Computed values

HSE06 run on Ag2CaPbBr6 (R3) finished: mass density = 4.960 g/cc, mean nearest-neighbour (NN) spacing = 2.861 Å, lattice constant a = 7.387 Å, c lattice constant = 20.03 Å, ⟨dNN⟩ (Ag site, 6-fold coordination) = 2.935 Å
r2SCAN run on Hf3Ni6Zn2Ga (Immm) finished: mass density = 11.08 g/cc, mean nearest-neighbour (NN) spacing = 2.594 Å, lattice constant a = 4.255 Å, lattice parameter b = 6.007 Å, c lattice constant = 12.76 Å, ⟨dNN⟩ (Ni site, 8-fold coordination) = 2.604 Å
r2SCAN+rVV10 run on HfSn2Se6 (C2/m) finished: mass density = 6.256 g/cc, mean nearest-neighbour (NN) spacing = 2.691 Å, lattice constant a = 14.07 Å, lattice parameter b = 3.796 Å, c lattice constant = 9.195 Å, lattice angle β of the conventional cell = 105.8 °
r2SCAN run on Hf4Si3Ge (Pmm2) finished: mass density = 8.939 g/cc, mean nearest-neighbour (NN) spacing = 2.721 Å, lattice constant a = 3.763 Å, lattice parameter b = 6.606 Å, c lattice constant = 6.506 Å, ⟨dNN⟩ (Hf site, 10-fold coordination) = 3.045 Å
r2SCAN run on C3Si11 (R3m) finished: mass density = 2.620 g/cc, mean nearest-neighbour (NN) spacing = 2.069 Å, lattice constant a = 3.494 Å, c lattice constant = 62.04 Å, ⟨dNN⟩ (C site, 4-fold coordination) = 2.048 Å
PBEsol run on Mo2N (P-31m) finished: mass density = 9.523 g/cc, mean nearest-neighbour (NN) spacing = 2.059 Å, lattice constant a = 5.104 Å, c lattice constant = 4.774 Å, ⟨dNN⟩ (Mo site, 3-fold coordination) = 2.077 Å [measured: Mo2N (fcc, Fm-3m): density = 9.46 g/cm³]
r2SCAN run on MgAgSeSO6 (Cm) finished: mass density = 3.972 g/cc, mean nearest-neighbour (NN) spacing = 1.700 Å, lattice constant a = 8.237 Å, lattice parameter b = 5.323 Å, c lattice constant = 6.480 Å, lattice angle β of the conventional cell = 93.35 °
r2SCAN run on ZnAl2SiN4 (I-42m) finished: mass density = 4.092 g/cc, mean nearest-neighbour (NN) spacing = 1.821 Å, lattice constant a = 4.408 Å, c lattice constant = 8.498 Å, ⟨dNN⟩ (Al site, 4-fold coordination) = 1.890 Å
r2SCAN run on Rb5KSOTe (P4mm) finished: mass density = 2.623 g/cc, mean nearest-neighbour (NN) spacing = 2.960 Å, lattice constant a = 5.818 Å, c lattice constant = 12.01 Å, d_avg (K site to first-shell neighbours) = 2.519 Å
r2SCAN run on Lu3AgGa2 (P4/mmm) finished: mass density = 10.02 g/cc, mean nearest-neighbour (NN) spacing = 3.015 Å, lattice constant a = 3.485 Å, c lattice constant = 10.54 Å, d_avg (Lu site to first-shell neighbours) = 3.185 Å
r2SCAN run on Na2CdThTe4 (P2/m) finished: mass density = 5.775 g/cc, mean nearest-neighbour (NN) spacing = 3.112 Å, lattice constant a = 7.720 Å, lattice parameter b = 4.467 Å, c lattice constant = 7.984 Å, lattice angle β of the conventional cell = 109.8 °
r2SCAN run on SnSi9 (R3m) finished: mass density = 2.876 g/cc, mean nearest-neighbour (NN) spacing = 2.372 Å, lattice constant a = 3.924 Å, c lattice constant = 48.25 Å, ⟨dNN⟩ (Sn site, 4-fold coordination) = 2.520 Å
PBEsol run on KHBr2 (I4/mcm) finished: mass density = 3.087 g/cc, mean nearest-neighbour (NN) spacing = 2.127 Å, lattice constant a = 7.256 Å, c lattice constant = 8.168 Å, d_avg (Br site to first-shell neighbours) = 1.706 Å
r2SCAN run on MgNi2Al (Fm-3m) finished: mass density = 5.581 g/cc, mean nearest-neighbour (NN) spacing = 2.535 Å, lattice constant a = 5.855 Å, ⟨dNN⟩ (Ni site, 8-fold coordination) = 2.535 Å
r2SCAN run on Cs2TiF6 (P-3m1) finished: mass density = 4.277 g/cc, mean nearest-neighbour (NN) spacing = 2.159 Å, lattice constant a = 6.206 Å, c lattice constant = 4.979 Å, ⟨dNN⟩ (Ti site, 6-fold coordination) = 1.878 Å [measured: density = 4.1 g/cm³, a = 6.213, c = 5.004 Å (295 K, X-ray diffraction)]
r2SCAN run on TeSnO4 (P2_13) finished: mass density = 5.042 g/cc, mean nearest-neighbour (NN) spacing = 1.879 Å, lattice constant a = 7.422 Å, ⟨dNN⟩ (Te site, 4-fold coordination) = 1.824 Å
rev-vdW-DF2 run on PbP (P-3m1) finished: mass density = 8.092 g/cc, mean nearest-neighbour (NN) spacing = 2.797 Å, lattice constant a = 3.395 Å, c lattice constant = 9.791 Å, ⟨dNN⟩ (Pb site, 4-fold coordination) = 3.288 Å
r2SCAN run on In5ScN6 (P31m) finished: mass density = 6.324 g/cc, mean nearest-neighbour (NN) spacing = 2.136 Å, lattice constant a = 6.131 Å, c lattice constant = 5.671 Å, ⟨dNN⟩ (Sc site, 4-fold coordination) = 2.102 Å
r2SCAN run on Ag2ZnGeTe4 (I-4) finished: mass density = 5.874 g/cc, mean nearest-neighbour (NN) spacing = 2.668 Å, lattice constant a = 6.355 Å, c lattice constant = 12.10 Å, ⟨dNN⟩ (Ge site, 4-fold coordination) = 2.625 Å
r2SCAN run on CrB3 (R-3m) finished: mass density = 4.450 g/cc, mean nearest-neighbour (NN) spacing = 1.825 Å, lattice constant a = 5.120 Å, c lattice constant = 8.325 Å, ⟨dNN⟩ (Cr site, 12-fold coordination) = 2.200 Å
r2SCAN run on CaMg3Si2 (Pn-3m) finished: mass density = 1.968 g/cc, mean nearest-neighbour (NN) spacing = 2.851 Å, lattice constant a = 6.584 Å, average bond length from Mg to its 4 closest atoms = 2.851 Å, average bond length from Ca to its 4 closest atoms = 2.851 Å
r2SCAN run on Mn4GaC (I422) (remark: not the ground state; doubtful) finished: mass density = 8.270 g/cc, mean nearest-neighbour (NN) spacing = 2.168 Å, lattice constant a = 5.349 Å, c lattice constant = 4.232 Å, ⟨dNN⟩ (Ga site, 10-fold coordination) = 2.270 Å
r2SCAN run on Mg2Pt3Zn3 (Amm2) finished: mass density = 11.24 g/cc, mean nearest-neighbour (NN) spacing = 2.654 Å, lattice constant a = 2.821 Å, lattice parameter b = 12.18 Å, c lattice constant = 7.142 Å, ⟨dNN⟩ (Pt site, 12-fold coordination) = 2.762 Å
r2SCAN run on Al4SiGe3O14 (R-3m) finished: mass density = 4.847 g/cc, mean nearest-neighbour (NN) spacing = 1.854 Å, lattice constant a = 6.614 Å, c lattice constant = 15.68 Å, d_avg (Al site to first-shell neighbours) = 2.159 Å